Q: What does GGA-PBE give for La4Pt3O10 (I4/mmm) (remark: doubtful: it includes the strain energy of another functional's geometry)?
A: The formation energy is -1.78 eV per atom.

Task: estimate the HSE result for AsMnNa (P4/nmm, No. 129).
Answer: magnetic moment per atom 0.00 μB/atom

Task: estimate the GGA-PBE result for cesium oxide (R-3m, No. 166) ((0001) biaxial strain, ε = -3%) (remark: doubtful).
Answer: static dielectric constant 11.8

As measured, PS3Sn (Pc) has a volume of 22.86 Å³/atom (diffraction).
Q: What does r2SCAN+rVV10 give for monoclinic ferroelectric PS3Sn?
A: The cell volume per atom is 23.4 A^3/atom.

As measured, ZnV2O6 (C2/m) at ambient pressure has a smallest direct gap of 2.6 eV (powder, diffuse reflectance).
Task: estimate the HSE result for brannerite-type zinc metavanadate (at p = 2 GPa).
Answer: calculated direct band gap 3.571 eV

Task: estimate the AM05 result for defect chalcopyrite zinc thiogallate (I-4, No. 82) ((001) biaxial strain, ε = -2%).
Answer: cell volume per atom 20.3 A^3/atom

Q: What does MACE-MPA-0 (machine-learned potential) give for La2NbO7Sc (Ama2, No. 40)?
A: The lowest zone-center optical phonon frequency (negative if imaginary) is 48.74 cm^-1.

Q: What does vdW-DF-cx give for LaO7ScSi2 (C2, No. 5) (remark: doubtful: it includes the strain energy of another functional's geometry)?
A: The formation energy is -3.29 eV per atom.

Task: estimate the PET-MAD-S 1.6 (machine-learned potential) result for cadmium tin phosphide (R3m, No. 160) (-1.6% [1-100] uniaxial strain).
Answer: cell volume per atom 25.6 A^3/atom

Task: estimate the GGA-PBEsol result for Lu6ZnPbC2 (P4/mmm).
Answer: ρ_calc 10.78 g cm⁻³, average nearest-neighbor distance 2.534 Å, unit-cell parameter a 4.696 Å, unit cell dimension c 9.404 Å and Pb-site bond length averaged over the 12 nearest neighbours 3.373 Å

Q: What does r2SCAN+D3(BJ) give for ordered Hf0.5Zr0.5Cl4 (P2, No. 3) ((001) biaxial strain, ε = +1.5%) (remark: doubtful)?
A: The orientationally averaged effective hole mass (harmonic average) is 2.059 mₑ.

Q: What does GGA-PBEsol give for Ag3Au3Sb2 (R3m, No. 160) (at p = 16 GPa)?
A: The DOS near E_F (about ±0.2 eV) is 0.391 states/eV per atom.